Simulation summary

crystal  symmetry  case  functional  remark  result  lab value
ordered AlP₀.₅As₀.₅  No. 156  Be(Al) defect (site 4 of 6), 1 in 24  r2SCAN+D3(BJ)-ATM  -  theoretical largest eigenvalue gap in the neighborhood of the Fermi level 1.516 eV; theoretical gap between the highest occupied and lowest unoccupied levels 0.000 eV  -
(10-11) Al₂Si₂Sr surface  No. 164  9.8 Å film  GGA-PBE  -  γ_surf 0.90 J m-2  -
(11-20) AlGa₂P₃ surface  No. 156  5.7 Å film  PBE+D3  -  theoretical bandgap 0.53 eV  -
(100) Ni₂P₂Y surface  No. 139  7.7 Å film  GGA-PBEsol  -  average nearest-neighbor distance 2.320 angstrom; geometric slab thickness excluding atomic radii 5.949 angstrom; minimum atomic pair distance r_min 2.164 angstrom  -
Al₂GaIn₃N₆  No. 8  -  GGA-PBE  -  mean nearest-neighbour (NN) distance of gallium for a coordination number of 4 2.007 angstrom; mean nearest-neighbour (NN) distance of aluminum for a coordination number of 4 1.932 angstrom  -
(001) AsFe₂ surface  No. 129  5.8 Å film  DFT-LDA  -  total magnetic moment per atom 1.17 μ_B/atom  -
Ni2Si  Pnma  -  optB88-vdW  -  mean density of states in a window of roughly ±0.4 eV centred on EF 0.411 states/eV per atom  -
HfTaTe₄  No. 10  Bi(Te) defect (next to 2 Hf and 1 Ta), 1 in 16  rev-vdW-DF2  -  substitution energy E_sub 1.28 eV  -
(11-20) C₅Ge surface  No. 156  8.3 Å film  SCAN  -  EA 4.42 eV  -
(110) N₂OTi₂Zr surface  No. 107  8.7 Å film  PBE+U  -  mean density of states in a window of roughly ±0.2 eV centred on EF 0.467 states/eV per atom  -
GeNi₃Pt₅Si₇  No. 6  -  PET-OMat-S (machine-learned potential)  -  bulk modulus B0 166 GPa  -
CoCuAl  F-43m  (110) surface, 3.9 Å film  r²SCAN  -  electron work function 4.24 eV  -
ordered Sb₂Se₁.₅Te₁.₅  -  Bi(Te) defect (site 2 of 3) in a sheet, 16.7% Bi  HSE  doubtful  cell spin magnetic moment 0.003 μB; largest atomic spin magnetic moment 0.074 μB  -
hexagonal GeO₂  -  -  RPBE  doubtful: it includes the strain energy of another functional's geometry  E_form -1.31 eV per atom  formation enthalpy -550 kJ/mol (298 K, thermochemical tables)
(001) KO₂Sb surface  No. 15  9.2 Å film  PBE+D3(BJ)  doubtful: it includes the strain energy of another functional's geometry  γ_surf 0.48 J m-2  -
ordered In₀.₅Ga₀.₅N  No. 12  -  HSE06@PBE  -  theoretical bandgap 1.28 eV  In0.5Ga0.5N (alloy, wurtzite, P63mc): band gap 1.75 eV (film, 295 K, optical absorption)
(100) ordered W₀.₅Mo₀.₅N surface  No. 44  7.2 Å film  optB88-vdW  -  mean density of states in a window of roughly ±0.2 eV centred on EF 0.649 states/eV per atom  -
Y2AlSi2  Immm  (100) surface, 6.1 Å film  GGA-PBE  -  electron work function 3.63 eV  -
In3NP2  P3m1  -  r²SCAN  -  cell length a 3.964 angstrom; lattice parameter c 9.780 angstrom  -
GeSSe  No. 156  neutral V(S) defect (site 2 of 2), 24-atom cell  PBE+D3  -  cell spin magnetic moment 0.000 μB; largest atomic spin magnetic moment 0.000 μB  -
(0001) corundum-type In₂O₃ surface  No. 167  12.1 Å film  GGA-PBEsol  -  theoretical minimum direct energy gap 1.299 eV  bulk In2O3 (Ia-3): band gap 2.6 eV
SSeW  No. 187  neutral V(S) defect (site 2 of 2), 36-atom cell, from the pure elements  PBE+D3(BJ)  -  E_form 3.61 eV  -
(001) AgAl₃ surface  No. 13  12.1 Å film  DFT-LDA  doubtful: it includes the strain energy of another functional's geometry  γ_surf 0.98 J m-2  -
InLa₆Mg  No. 8  -  GGA-PBE  -  mean density of states in a window of roughly ±0.4 eV centred on EF 1.356 states/eV per atom  -
OPb  No. 31  ultrathin sheet, 1 layer  GGA-PBE  doubtful: it includes the strain energy of another functional's geometry  E_form -1.06 eV per atom  -
ordered Sn₀.₂Si₀.₈  No. 12  Mg(Si) defect (site 4 of 4), 1 in 24  GGA-PBE  doubtful  cell spin magnetic moment 0.394 μB; largest atomic spin magnetic moment 0.039 μB  -
Pb2SSe  P4mm  (110) surface, 12.3 Å film  GGA-PBE  -  EA 3.31 eV  -
AlCu₂O₄Sc  No. 10  neutral Cu(Al) defect, 32-atom cell  GGA-PBEsol  -  theoretical largest eigenvalue gap in the neighborhood of the Fermi level 1.709 eV; theoretical gap between the highest occupied and lowest unoccupied levels 0.000 eV  -
InOCl  Pmmn  sheet, 1 layer  PBE+D3  -  EA 5.09 eV  -
α-SeSn  No. 62  ultrathin sheet, 1 layer  HSE06@PBE  -  theoretical minimum direct energy gap 1.464 eV  bulk SeSn (orthorhombic, Pnma): smallest direct gap 1.2 eV (300 K)
Hg  -  (101)-cut slab, about 12 Å thick, with Cd for the outermost Hg  GGA-PBE  doubtful  electron work function 3.79 eV  -
Ga4TeSe3  P3m1  neutral Te vacancy, 32-atom cell  PBE+D3(BJ)  -  average outward relaxation of the first-neighbor shell around the defect -0.317 angstrom; maximum host-atom displacement Δr_max 0.336 angstrom  -